Calculated properties

## Cu2ZnGeTe2S2 (C2)
r2SCAN+rVV10 results
density: 5.46 g/cm³
energy above competing phases: 56 meV/atom
cohesive energy: 3.50 eV/atom

## fluorite-type nickel disilicide
PBEsol results
volume: 13.0 Å³ per atom
measured: volume 13.17 Å³/atom (diffraction)

## BaLaCuO5B (P4bm), (201) facet
r²SCAN results
remark: may be polar
surface energy: 1.05 J/m²

## Nb5Si2As (I4/mcm)
r²SCAN results
calculated band gap: 0.00 eV

## AlNbPd2 (Fm-3m)
r²SCAN results
net moment: 0.00 μB per atom

## Cs2PbO2 (P-1)
HSE06 results
calculated band gap: 2.70 eV

## Rh14Sr5B10 (Fmmm)
r²SCAN results
volume: 13.8 Å³ per atom
measured: volume 13.74 Å³/atom (diffraction)

## Mg2PN3 (Cmc21)
r2SCAN+rVV10 results
shear modulus: 94 GPa
Young's modulus: 237 GPa

## orthorhombic dicobalt silicide
r²SCAN results
width of the hyperbolic range of photon energy: 0.00 eV
chroma C*: 5
lightness L*: 79.4
redness a*: 0.00
yellowness b*: 5
least plasma energy over polarisations: 2.67 eV

## Ti2HfN3 (Immm)
PBEsol results
energy of formation: -1.88 eV per atom

## defect chalcopyrite zinc gallium telluride
r²SCAN results
lattice thermal conductivity in its best direction at 300 K by the Boltzmann equation in r2SCAN: 6.28 W/(m K)

## DyAsTe (Pnma)
an independent-particle absorption spectrum (r2SCAN, shifted to HSE06's gap) results
remark: by direct transitions alone, 0.12 eV above the indirect gap
photon energy at which absorption reaches 1 per μm: 0.70 eV